At the PBE level, ordered Hf0.8Ti0.2N [R-3m] shows a theoretical band gap E_g of 0.00 eV.
According to WC, ordered Si0.5Ge0.5 [P3m1] (-1.5% uniaxial strain along [1-100], other dimensions held) has a theoretical band gap E_g of 0.29 eV. As measured, Si0.5Ge0.5 (alloy, amorphous) has an optical gap of 1.45 eV (film, hydrogenated a-Si,Ge:H, about 50 at.% Ge, glow discharge, Tauc plot).
At the PBEsol level, Cr2TaNbO8 [Imm2] shows a formation energy from the elements of -2.50 eV atom⁻¹.
At the PBE+D3(BJ) level, tetragonal silicon(IV) sulfide shows a formation energy from the elements of -0.74 eV atom⁻¹. Measurements on SiS2 (Ibam) find a formation enthalpy of -250 kJ/mol, or -0.88 eV/atom (298 K, thermochemical tables).
According to HSE06, a nanosheet of CrSBr (chromium sulfur bromide) (-1.2% uniaxial strain in its plane, at right angles to a shortest lattice vector) has a CBM depth below vacuum of 5.23 eV.
According to revPBE, PbSi2CGe2 [P3m1] has a density of states within about 0.2 eV of the Fermi energy of 0.072 states/eV per atom.
At the LDA level, h-boron nitride [P63/mmc] (+1.5% biaxial strain in the (0001) plane) shows a strain energy E_s of 13.19 meV per atom and an average in-plane stress (σ_xx + σ_yy)/2 (tensile > 0) of 15.47 GPa.
According to PBE, In3N2P [Cm] (+3.6% shear strain between [001] and [010]) has a strain energy E_s of 2.430 meV per atom and a shear stress of 1.136 GPa.
According to HSE06, Pb3SeTe2 [P3m1] has a theoretical E_g (direct) of 1.329 eV.
According to LDA, ordered NiGe0.25Si0.75 [Pm] has a lattice parameter a of 5.090 Å, a unit cell dimension b of 3.365 Å, a cell parameter along the c axis of 5.523 Å, a density of 6.875 g cm⁻³, a nearest-neighbor distance averaged over all atoms of 2.255 Å and an interaxial angle β in the conventional cell of 90.06 degrees.
At the PET-MAD-S 1.6 (machine-learned potential) level, ordered Hf0.5Zr0.5N [C2/m] (+1.5% uniaxial strain along [001]) shows a strain energy E_s of 3.664 meV per atom and a stress along the uniaxial loading direction (positive for tension) of 6.464 GPa.
According to PBE+U, Ba2Sr2Mn3O10 [I4/mmm] has a lattice parameter a of 3.968 Å and a cell parameter along the c axis of 28.37 Å.